Simulation summary

According to r2SCANh, Lu₃TaO₇ [P1̄] has a volume per atom of 12.7 Å³ per atom.
According to DFT (r2SCAN), Li₄MgP₂ [R3̄m] has a volume per atom of 14.9 Å³ per atom.
According to DFT (r2SCAN), Li₂NiIn [F4̄3m] has a volume per atom of 14.6 Å³ per atom.
According to DFT (r2SCAN), CeNiGa2 [Cmmm] has a volume per atom of 19.0 Å³ per atom.
According to DFT (r2SCAN), Na₃TlInGa [Imm2] has a volume per atom of 23.5 Å³ per atom.
At the DFT (r2SCAN) level, NiFeOF₃ [C2/m] shows a volume per atom of 11.0 Å³ per atom.
At the r2SCAN+rVV10 level, PtSi₂As₂ [Cc] shows a volume per atom of 18.4 Å³ per atom.
According to DFT (r2SCAN), Cs₄Pb₅ [I4] has a volume per atom of 52.1 Å³ per atom.
According to r2SCAN+U, CuFeF6 [R-3] has a volume per atom of 11.9 Å³ per atom.
At the DFT (PBE) level, LaGeTe [Pnma] shows a volume per atom of 29.7 Å³ per atom.
At the r2SCANh level, PbSb2O6 [P-31m] shows a volume per atom of 14.6 Å³ per atom. Measurements on it find a volume of 14.54 Å³/atom (diffraction).
At the DFT (r2SCAN) level, Cu2Be3Se4 [C2] shows a volume per atom of 17.3 Å³ per atom.
At the r2SCAN+rVV10 level, strontium dihydroxide (Sr(OH)₂) [P6₃mc] shows a volume per atom of 11.2 Å³ per atom.
According to DFT (r2SCAN), trilithium borate (Li₃BO₃) [P1̄] has a volume per atom of 9.2 Å³ per atom. When Li3BO3 (P21/c) is measured, the volume is 8.74 Å³/atom (diffraction).
At the vdW-DF-cx level, PbBr2 [Fm-3m] shows a volume per atom of 32.4 Å³ per atom. Experiment gives PbBr2 (Pnma) a volume of 30.32 Å³/atom (diffraction).
At the DFT (r2SCAN) level, GdRu₂Si₂ [I4/mmm] shows a volume per atom of 16.7 Å³ per atom.